Computed values

At the r2SCAN meta-GGA level, the (1 1 0) beta-NaGaO₂ surface (remark: may be polar) shows a surface energy of 1.28 J/m2.

According to r2SCAN meta-GGA, the (110) surface of Tl2Ru2O7 (space group Fd-3m) has a surface energy of 0.98 J/m2.

At the r2SCAN+rVV10 level, CaMgPb (space group #62) shows a bulk modulus of 42 GPa.

At the r2SCAN+DMFT at 600 K with no U on the anions level, Ti₈N₅ (space group #115) shows a weight of the conductivity under 0.5 eV by DMFT, as a share of the bands' of 96 %, a daylight transmittance of a 10 nm film by DMFT of 27.5 %, a solar absorptance of a metal's flat surface by DMFT of 41 %, an absorption coefficient at 633 nm by DMFT of 65.3 per μm, a reflectance at 633 nm by DMFT of 56 % and a paramagnet's gap in DMFT's optics of 0.0 eV.

At the r2SCAN+U, with HSE06's ε∞ level, double perovskite Ba2MnWO6 (space group Fm-3m) shows a static dielectric constant of 30.7.

At the r2SCAN meta-GGA level, UGeTe4 (space group Cmc21) shows a formation energy of -0.57 eV/atom.

At the r2SCAN+rVV10 level, Cs₂HgAsI₆ (space group #225) shows a plasma frequency along a of 2.73 eV, a plasma frequency along b of 2.73 eV, a plasma frequency along c of 2.73 eV and a highest plasma frequency of any direction of 2.73 eV.

According to r2SCAN+rVV10, Sn₂TeSe (space group #6) has a mean absorption of a small sphere in water from 400 to 700 nm of 11.6 μm² per μm³.

At the the Boltzmann equation for a metal (on r2SCAN's electron-phonon coupling, with PBEsol's spin-orbit correction) level, Sc₄Bi₃Se (space group #166) (spin-orbit: if heavy) shows a phonon-limited resistivity at 300 K of 63.22 μΩ cm, a phonon-limited resistivity at 300 K along the best direction in r2SCAN, with any correction for spin-orbit coupling of 50.13 μΩ cm, a ratio of the highest to the lowest resistivity by direction in r2SCAN, with any correction for spin-orbit coupling of 2.64, a mean free path of electrons at 300 K in r2SCAN, with any correction for spin-orbit coupling of 5.4 nm, a Drude lifetime of the electrons at 300 K in r2SCAN, with any correction for spin-orbit coupling of 11.6 fs and a resistivity at 300 K of a square wire 8 nm wide in r2SCAN, with any correction for spin-orbit coupling of 77.1 μΩ cm.

At the Boltzmann equation in r2SCAN level, Ca₂V₂O₇ (space group #12) shows a share of the lattice thermal conductivity that is tunnelling between modes at 300 K by the Boltzmann equation in r2SCAN of 11.96 %, a ratio of the lattice thermal conductivity in r2SCAN at 300 K in the best direction to that in the worst of 1.33, a lattice thermal conductivity in r2SCAN at 300 K in the worst direction of 3.14 W/(m K), a mean width of the phonons, as a share of their frequency, in r2SCAN at 300 K of 3.3 % and a mean lattice thermal conductivity at 300 K by the Boltzmann equation in r2SCAN of 3.62 W/(m K).

At the r2SCAN meta-GGA level, the (2 0 1) NaP₄N₇ surface (space group #15) (remark: perhaps lowered by a distortion) shows a surface energy of 1.60 J/m2.

At the HSE06 hybrid DFT level, stannite-type Cu₂FeGeS₄ shows a calculated least direct gap of 2.23 eV and a calculated band gap with spin-orbit coupling of 1.92 eV.

At the r2SCAN+D4 level, LaSb₃O₉ (space group #63) shows a bulk modulus of 153 GPa.

At the r2SCAN meta-GGA level, the (1 1 2) Nb₂NiSi₂ surface (space group #12) (no spin) shows a surface energy of 2.34 J/m2.

At the HSE06 hybrid DFT level, La₄O₄S₃ (space group #38) shows a magnetic moment of 0.00 μB/atom.

According to an independent-particle absorption spectrum (r2SCAN+rVV10, shifted to HSE06's gap), chalcopyrite AgGaS2 (space group I-42d) has a calculated height of the onset of absorption above the band gap of 0.14 eV, a birefringence at 589 nm of 0.041 and a refractive index at 589 nm of 2.61. When AgGaS2 (I-42d) is measured, the size of the birefringence is 0.054 (at 10600 nm) and the refractive index is 2.4 (chalcopyrite).

According to r2SCAN meta-GGA, AlGe (space group P63/mmc) has a formation energy of 0.24 eV/atom.

At the r2SCAN meta-GGA level, CaAgVO₄ (space group #62) shows a volume of 13.8 Å³/atom. Measurements on it find a volume of 13.83 Å³/atom (diffraction).

According to r2SCAN meta-GGA, the (100) surface of Cs3MnBr5 (space group I4/mcm) has an ionization potential of 5.54 eV.

At the r2SCAN meta-GGA level, CuBe2GaS4 (space group I-42m) shows a lattice thermal conductivity along a at 300 K by the Boltzmann equation in r2SCAN of 21.30 W/(m K), a lattice thermal conductivity along b at 300 K by the Boltzmann equation in r2SCAN of 21.30 W/(m K), a lattice thermal conductivity along c at 300 K by the Boltzmann equation in r2SCAN of 17.55 W/(m K), a free path beyond which half of the heat is carried at 300 K by the Boltzmann equation in r2SCAN of 176.7 nm, a mean lattice thermal conductivity with one isotope of each element at 300 K by the Boltzmann equation in r2SCAN of 20.49 W/(m K) and a share of the heat-carrying phonons' scattering that is by four-phonon collisions at 300 K by the Boltzmann equation in r2SCAN of 10.3 %.

According to r2SCAN+U, with HSE06's ε∞, GaTiF₆ (space group #2) has a static dielectric constant of 6.5.

At the r2SCAN+rVV10 level, CaY₃Ag₄ (space group #123) shows a magnetic moment of 0.00 μB/atom.

According to r2SCAN meta-GGA, the (11-20) surface of FeCoAl (space group P3m1) has a work function of 4.66 eV.

According to HSE06 hybrid DFT, SrTi₂Nb₂O₆ (space group #123) has a density of 5.82 g/cm³ and an energy above competing phases of 50 meV/atom.